At the evGW0@r²SCAN level, 4H-tin disulfide (biaxially strained by +1.5% in the (0001) plane) shows a theoretical lowest direct band-gap energy E_dir of 2.647 eV. Experimentally, unstrained SnS2 (P-3m1) has a smallest direct gap of 2.88 eV (optical measurement).

According to PET-MAD-S 1.6+D3(BJ) (machine-learned potential), SrMgZn2H4F4 (Cmmm) has a formation enthalpy of -1.69 eV atom⁻¹.